Simulation summary

According to r²SCAN+rVV10, Sr<sub>3</sub>Ga<sub>2</sub>O<sub>6</sub> (I4/mmm) has a volume of 13 Å³/atom. At the DFT (r2SCAN) level, Pd<sub>48</sub>BP<sub>15</sub> (Cm) shows a volume of 15 Å³/atom. At the DFT (r2SCAN) level, La<sub>2</sub>Fe<sub>2</sub>Ge<sub>2</sub>N (C2/m) shows a volume of 19 Å³/atom. According to DFT (r2SCAN), CdAlBiTe (R3m) has a volume of 34 Å³/atom. According to r²SCAN+rVV10, KHoTe<sub>2</sub> (R-3m) has a volume of 34 Å³/atom. According to DFT (r2SCAN), Ag<sub>13</sub>Ga<sub>2</sub> (P-1) has a volume of 17 Å³/atom. When Ca2SiO4 (P21/c) is measured, the volume is 12.32 Å³/atom (diffraction). At the DFT (r2SCAN) level, β-Ca<sub>2</sub>SiO<sub>4</sub> (P2<sub>1</sub>/c) shows a volume of 12 Å³/atom. At the DFT (r2SCAN) level, BaPt<sub>2</sub>Ga<sub>3</sub> (Cmcm) shows a volume of 20 Å³/atom. At the r²SCAN+rVV10 level, Na3SnSb3 (Cm) shows a volume of 31 Å³/atom. Measurements on Ba3La2(CO3)5F2 (C2/m) find a volume of 13.46 Å³/atom (diffraction). At the DFT (r2SCAN) level, Ba<sub>3</sub>La<sub>2</sub>(CO<sub>3</sub>)<sub>5</sub>F<sub>2</sub> (C2/m) shows a volume of 13 Å³/atom. At the DFT (r2SCAN) level, Sc<sub>2</sub>SnN (P6<sub>3</sub>/mmc) shows a volume of 17 Å³/atom. Experimentally, TlAuCl4 (C2/c) has a volume of 28.26 Å³/atom (diffraction). At the r²SCAN+rVV10 level, TlAuCl<sub>4</sub> (C2/c) shows a volume of 27 Å³/atom.